DFT results

Fe4Co5 (I4/mmm) was studied in optB88-vdW (remark: doubtful: it includes the strain energy of another functional's geometry), where its formation energy from the elements equals 0.01 eV per atom. EuZn (Pnma) was studied in HSE12s, where its net spin moment equals 3.76 μB per atom. Within DD-r²SCANH, Al5As4Sb (I-4) (+2.25% uniaxial strain along [001]) is found to have a calculated bandgap energy of 2.03 eV. Within GGA-PBEsol, Hf2CrMn (Fm-3m) is found to have a bulk modulus B of 153 GPa. Within PET-OMat-S (machine-learned potential), Pt2Al (P6_3/mmc) is found to have a formation energy from the elements of -0.80 eV per atom. As measured, Pt2Al (Pmma) has a formation enthalpy of -264 kJ/mol (quoted from the de Boer 1988 and Pretorius 1991 compilations). Mo2TiSe3Te3 (P3m1) (on the lattice of Zr2TiSe3Te3) was studied in rev-vdW-DF2, where its mean density of states in a window of roughly ±0.2 eV centred on E_F equals 0.637 states/eV per atom. BiNbO4 (I4_1/a) was studied in GGA-PBEsol (remark: without LO-TO splitting), where its maximum zone-center phonon frequency (no LO-TO splitting) equals 771 cm-1. In the lab, BiNbO4 (Pnna) shows a highest zone-centre phonon of 894 cm⁻¹ (powder, Raman scattering at room temperature). LiCu3ZrTe4 (P-43m) (+3.6% shear strain between [001] and [110]) was studied in DFT-LDA, where its strong-absorption edge at α = 10 × 10⁴ cm⁻¹ equals 1.997 eV, its optical reflectance for 589 nm light equals 40.61 %, its 589 nm refractive index equals 4.354, its imaginary refractive index (589 nm) equals 0.813, its 193 nm refractive index equals 1.873 and its imaginary refractive index (193 nm) equals 2.035. AlGa3P2As2 (R3m) was studied in r2SCAN meta-GGA, where its calculated direct band gap equals 1.522 eV. Zr6CuSn (Pm-3) was studied in PET-OMAD-S (machine-learned potential), where its formation energy from the elements equals -0.20 eV per atom. Within r2SCAN meta-GGA, CeMnCuGe2 (I-4m2) (remark: doubtful: the cell isn't fully relaxed) is found to have a mean density of states in a window of roughly ±0.2 eV centred on E_F of 1.866 states/eV per atom, a DOS spin polarization near E_F of 70.51 % and a maximum spin magnetic moment on a single atom of 3.718 Bohr magnetons. Within r2SCAN meta-GGA, Au4Ga3Pb3 (P3m1) is found to have a volume per atom of 23.2 Å3/atom. Within HSE06+D3, C6H6BIO2 (P-1) (at 0.5 GPa) is found to have a lattice parameter a of 4.813 Å, a b-axis length of 7.098 Å, a c lattice constant of 10.88 Å, a crystal density of 2.232 g/cm^3, a nearest-neighbor distance averaged over all atoms of 1.177 Å and a minimum first-shell coordination distance d_min of B of 1.363 Å. Experiment gives C6H6BIO2 (P-1) a = 4.913, b = 7.259, c = 11.19 Å (single crystal, 193 K, single-crystal X-ray diffraction, on the paper's own axes). Within HSE06 hybrid DFT, GaAl3P2Sb2 (Cm) (+1% biaxial strain in the (001) plane) is found to have a volume per atom of 24.9 Å3/atom. LaPtIn4Ga2 (P4/mmm) ((001) plane strained biaxially by +3%, remaining dimensions unchanged) was studied in r2SCAN meta-GGA, where its mean density of states in a window of roughly ±0.2 eV centred on E_F equals 0.315 states/eV per atom, its ΔE vs. the undeformed cell equals 20.45 meV per atom and its mean in-plane stress (negative in compression) equals 4.454 GPa. Cr2TaZrC4 (P2/m) was studied in GGA-PBEsol (remark: not the ground state), where its volume per atom equals 10.1 Å3/atom. GdGa2Sb (P4/mmm) was studied in GGA-PBEsol, where its mean density of states in a window of roughly ±0.2 eV centred on E_F equals 0.425 states/eV per atom, its DOS spin polarization near E_F equals -17.22 % and its maximum spin magnetic moment on a single atom equals 6.734 Bohr magnetons. Within GGA-PBEsol, MnGe2SSe2 (Imm2) is found to have a net spin moment of 0.83 μB per atom. Within SCAN, InAl3BAs5 (Cm) is found to have a directional harmonic mean hole mass ⟨1/m_h*⟩⁻¹ of 0.210 m₀. Within r²SCAN+D3(BJ), CIN (Pmmn) is found to have a volume per atom of 26.5 Å3/atom. AuAgPd2In2 (P3m1) was studied in r2SCAN meta-GGA, where its crystal density equals 11.81 g/cm^3, its nearest-neighbor distance averaged over all atoms equals 2.793 Å, its lattice parameter a equals 4.603 Å, its c lattice constant equals 5.727 Å and its first-shell ⟨d⟩ at the Pd site equals 2.943 Å. In4AlAs2Sb3 (Imm2) was studied in GGA-PBEsol, where its lowest zone-center optical phonon frequency (negative if imaginary) equals 33.40 cm-1. Within SCAN, Al2NP (R3m) (at 6 GPa) is found to have a volume per atom of 14.3 Å3/atom. Within MACE-MPA-0 (machine-learned potential), Sc2Mn2Ga2C (C2/m) is found to have a volume per atom of 14.7 Å3/atom.